Calculations on a (010)-oriented YIrC2 surface (space group Amm2) (11.6 Å thick film) with r²SCAN (remark: doubtful: it includes the strain energy of another functional's geometry) yield a surface energy σ of 2.09 J/m2. With HSE03, we obtain for a (010)-oriented anhydrous sodium sulfate-V surface (4.9 Å thick film) a conduction band minimum below the vacuum level of 1.69 eV. With PBE+D3, we obtain for a (010)-oriented Bi3SbSeTe5 surface (space group Cm) (4.3 Å thick film) an E_vac − E_VBM of 4.97 eV. With PET-OMat-S (machine-learned potential), we obtain for CoCuAs4 (space group P-1) a B_0 of 90 GPa. With PBE0@PBE, we obtain for a (100)-oriented matlockite-type BaFCl surface (space group P4/nmm) (6.5 Å thick film) an E_vac − E_VBM of 7.16 eV. Calculations on O at the P position in In6P3SbAs2 (space group P31m) (1 out of 9) with r²SCAN0 (remark: doubtful) yield a net spin magnetic moment per cell of 1 Bohr magnetons. With r²SCAN, we obtain for a neutral C monovacancy in Hf4CN3 (space group Pm-3m) (supercell size: 32 atoms) a DOS near E_F (about ±0.4 eV) of 0.310 states/eV per atom. Calculations on InAu3O2 (space group Pmma) with PBE yield a DOS near E_F (about ±0.4 eV) of 0.182 states/eV per atom. With PBEsol, we obtain for the (101) surface of rutile GeO2 (space group P42/mnm) (4.8 Å film) a nearest-neighbor distance averaged over all atoms of 1.790 Å, a slab thickness between the outermost nuclei of 4.229 Å and a shortest interatomic distance of 1.765 Å. With r²SCAN, we obtain for In at the Cd position in Cd2HgS3 (space group Imm2) (-0.75% (001) epitaxial strain, dopant fraction 1/10) (remark: doubtful: it includes the strain energy of another functional's geometry) a ΔE_sub of 0.65 eV. With HSEsol, we obtain for gadolinium orthoaluminate (space group R-3c) (remark: doubtful: the step to a band edge, which was taken from another method's bands, may not hold here) a calculated energy gap of 6.35 eV. As measured, GdAlO3 (Pnma) has an optical gap of 7.08 eV (host exciton energy). With rSCAN, we obtain for a (100)-oriented Hf4AgIn surface (space group C2/m) (17.5 Å thick film) a DOS near E_F (about ±0.2 eV) of 0.982 states/eV per atom. With LDA, we obtain for Ga at the Zn position (site 1 of 3) in Hg2Zn3S2Te3 (space group Cm) (1 out of 9) (remark: doubtful: it includes the strain energy of another functional's geometry) a ΔE_sub of 0.84 eV. With SevenNet-l3i5 (machine-learned potential), we obtain for Sc6MgCdC2 (space group Fm-3m) a mean atomic volume of 19.2 Å³/atom. Calculations on a sheet of delta-GaSe (space group P63mc) (2 layers) with PBEsol+D3(BJ) yield a cleaving energy of 0.48 J/m2. Calculations on 9R-zinc(II) sulfide with Stillinger-Weber (force field) yield a mean atomic volume of 19.7 Å³/atom. Experiment gives ZnS (4-layer polytype, P63mc) a volume of 19.81 Å³/atom (diffraction). Calculations on a (001)-oriented MoAlB MAB phase surface (4.6 Å thick film) with PBEsol yield a DOS near E_F (about ±0.2 eV) of 0.664 states/eV per atom. Calculations on MgCo6Ge6 (space group P6/mmm) with r²SCAN yield a DOS near E_F (about ±0.4 eV) of 0.438 states/eV per atom. Calculations on a (100)-oriented molybdenum diphosphide surface (space group C2/m) (7.4 Å thick film) with PBE (remark: doubtful: it includes the strain energy of another functional's geometry) yield a surface energy σ of 1.47 J/m2. Calculations on a (11-20)-oriented PdPtSbI surface (space group P3m1) (8.5 Å thick film) with PBE yield a nearest-neighbor distance averaged over all atoms of 2.699 Å, a slab thickness between the outermost nuclei of 6.930 Å and a shortest interatomic distance of 2.604 Å. With LDA, we obtain for As at the O position (5-fold site) in BST 50/50 (space group I4mm) (16.7% As substitution) (remark: doubtful: the moment doesn't fit the electron count, so bands are partly filled on this k-mesh) a net spin magnetic moment per cell of 0.525 Bohr magnetons and a maximum spin magnetic moment on a single atom of 0.358 Bohr magnetons. Calculations on a (110)-oriented chalcopyrite silver gallium diselenide surface (8.4 Å thick film) with TPSS yield a conduction band minimum below the vacuum level of 4.13 eV. Calculations on a neutral C monovacancy in zinc-blende germanium carbide (space group F-43m) (supercell size: 32 atoms) with r²SCAN yield a mean radial displacement of the defect's first coordination shell (positive outward) of -0.042 Å and a largest atomic shift in the host crystal of 0.042 Å. Calculations on a (010)-oriented Ti2CoCu surface (space group P2_1/m) (9.0 Å thick film) with r²SCAN yield a WF of 3.72 eV.